PET-MAD, by classical dynamics predicts that Li2SiS3 [Cmc21] (element: Li, temperature: 700, vacancies: 0) has an activation energy for Li diffusion in the perfect crystal from MD with a universal potential of 1.23 eV.
r²SCAN predicts that Ti8Rh7Al15 [Imm2] has a magnetic moment of 0.00 μB per atom.
r²SCAN gives Mn2Fe5 [P-1] a calculated density of 7.46 g/cm3, an energy relative to competing phases of 112 meV atom⁻¹, an atomization energy per atom of 4.14 eV atom⁻¹ and an electronic DOS g(EF) of 0.72 per eV per atom.
derived from the RPA on formation and cohesion (on r2SCAN's orbitals) predicts that cotunnite-type CaH2 has a RPA formation energy per H atom of -0.955 eV.
r²SCAN predicts that Mg2ZnP2 [Ibca] has a calculated density of 2.87 g/cm3, an energy relative to competing phases of 32 meV atom⁻¹ and an atomization energy per atom of 2.96 eV atom⁻¹.
r2SCAN+rVV10 predicts that the (10-2) surface of C20H4B2F10 [P-1] has a specific surface energy of 0.13 J/m².
r²SCAN gives the (101) Sr3CdS4 surface [Pmmm] a specific surface energy of 0.57 J/m².
As measured, K2SiF6 (Fm-3m) has a formation enthalpy of -2956 kJ/mol (298.15 K, National Bureau of Standards evaluated thermochemical data). r²SCAN predicts that cubic K2SiF6 [Fm-3m] has an enthalpy of formation of -3.42 eV atom⁻¹.
PBEsol predicts that Cr2GaC MAX phase has an enthalpy of formation of -0.20 eV atom⁻¹.
AFQMC on cohesion (against r2SCAN) gives Ba2Ca2As2O [I4/mmm] an AFQMC correction to E_coh of -0.18 eV atom⁻¹.
r²SCAN gives FeCo2Al8 [Immm] a bulk modulus of 130 GPa.
r²SCAN predicts that HfNb5C6 [C2/m] has a calculated density of 8.66 g/cm3, an energy relative to competing phases of 4 meV atom⁻¹, an atomization energy per atom of 7.74 eV atom⁻¹ and an electronic DOS g(EF) of 0.33 per eV per atom.